α-MoNiO4, under biaxial strain of +1.6% in the (100) plane; v2-sregTM; largest on-site spin moment 1.628 μ_B [expt.: unstrained MoNiO4 (C2/m): ordered moment = 1.62 μB (for Ni, 1.5 K, neutron powder diffraction)]
NiCdO2 (space group Pmmm, #47); WC; largest on-site spin moment 1.418 μ_B
NpC6 (space group P4/mmm, #123); HSE06 (remark: not the ground state); largest on-site spin moment 3.616 μ_B
FeCdC2O6 (space group R-3, #148), opposite spins on successive (10-11) layers; HSE06; largest on-site spin moment 3.601 μ_B
NiY2O4 (space group I4/mmm, #139); r²SCAN; largest on-site spin moment 1.508 μ_B
CrMn2ZnO6 (space group R3, #146), under biaxial strain of +1.5% in the (0001) plane; HSE06; largest on-site spin moment 3.608 μ_B
CrUBa2O6 (space group P4/mmm, #123), P4/mmm ordered phase, 33% dissimilar pairs; HSE06; largest on-site spin moment 2.826 μ_B
MgMnTeO6 (space group P312), at 4 GPa; HSE06 (remark: not the ground state); largest on-site spin moment 2.890 μ_B
inverse Heusler Mn2CoAl (space group F-43m), +1.8% shear strain between [110] and [001]; HSEsol (remark: doubtful); largest on-site spin moment 3.687 μ_B
MnMg7O8 (space group P4/mmm, #123), +1% [110] uniaxial strain; HSE06; largest on-site spin moment 4.549 μ_B; median photon energy hν for optical transitions 14.46 eV
defect chalcopyrite Ga2MnSe4, up-up-down-down magnetic structure; PBEsol+U; largest on-site spin moment 4.346 μ_B; ΔE vs. the calculation with initially parallel spins -1.889 meV per Mn atom [expt.: Ga2MnSe4 (I-4): ordered moment = 4.8 μB (for Mn, neutron powder diffraction at 4.2 and 3 K)]
rutile VO2, parallel spin configuration; PBEsol+SOC; largest on-site spin moment 1.011 μ_B; maximum absolute site-resolved orbital moment m_orb 0.022 μ_B
MnLa2ZnO6 (space group R-3, #148); PBEsol; largest on-site spin moment 2.670 μ_B; E_MCA (positive: easy axis, negative: easy plane) 0.008 meV atom⁻¹; MCA energy density (+ easy axis, − easy plane) 0.112 MJ/m³; orbital contribution to the magnetic moment of the most magnetic element -0.022 μ_B
Mn4YLaSi4 (space group P4/mmm, #123); PBE; largest on-site spin moment 1.900 μ_B
TiMnAgSe4 (space group Imma, #74); HISS; largest on-site spin moment 4.185 μ_B
TiVPtTe6 (space group Cm); HSE06+D3(BJ); largest on-site spin moment 1.899 μ_B
VHf2Te6 (space group C2/m, #12); HSEsol; largest on-site spin moment 1.887 μ_B
Mn3As (space group P6322); HSE12s (remark: not the ground state); largest on-site spin moment 3.986 μ_B
SnB2VO6 (space group R-3, #148); OFR2; largest on-site spin moment 0.998 μ_B
FeGeO3 (space group Cmcm); HSE06; largest on-site spin moment 3.687 μ_B
MnNaRbH6 (space group F-43m, #216); rSCAN; largest on-site spin moment 3.053 μ_B
Ni5Ba6O15 (space group R32, #155), under biaxial strain of +2% in the (10-10) plane; HSE06; largest on-site spin moment 1.703 μ_B
Ce2GeCl2 (space group P-3m1), at 2 GPa; HSE06+D3(BJ); largest on-site spin moment 0.978 μ_B
CrB2 (space group Cmmm, #65), spiral order, spins rotating in 90° steps; LDA; largest on-site spin moment 0.960 μ_B [expt.: CrB2 (hexagonal C32 (AlB2-type), P6/mmm): ordered moment = 0.5 μB (single crystal, for Cr, neutron scattering)]